Computed values

Cd1 Mg1 S4 Zn2 [No. 121], -1.5% strain applied along the [110] axis
functional: PET-OMAD-S+D3(BJ) (machine-learned potential)
volume: 20.6 Å³ per atom

Ag1 Pd2 S3 [No. 164]
functional: MACE-MPA-0 (machine-learned potential)
formation energy: -0.23 eV per atom

Ca3 N8 Ru2 Sr5 [No. 1]
functional: r2SCAN meta-GGA
formation energy: -0.65 eV per atom

In1 Sb1 [No. 11]
functional: r2SCAN meta-GGA
remark: doubtful
volume: 28.0 Å³ per atom
measured: In1 Sb1 (F-43m): volume 34.12 Å³/atom (diffraction)

ReSn4 [I4/mmm]
functional: HSE06 hybrid DFT
volume: 24.7 Å³ per atom

O5 Sc2 Sr3 Te1 [No. 123]
functional: HSE06 hybrid DFT
calculated smallest direct gap: 3.374 eV

Cd1 S3 Te1 Zn3 [No. 156], +1.5% strain applied along the [1-100] axis
functional: DD-r²SCANH
calculated band gap: 1.53 eV

Hg1 Mg4 Se2 Te3 [No. 44], in the unit cell of Mg<sub>4</sub>MnSe<sub>2</sub>Te<sub>3</sub>
functional: HSE06 hybrid DFT
lowest optical phonon at the zone centre (negative if imaginary): 24.27 cm⁻¹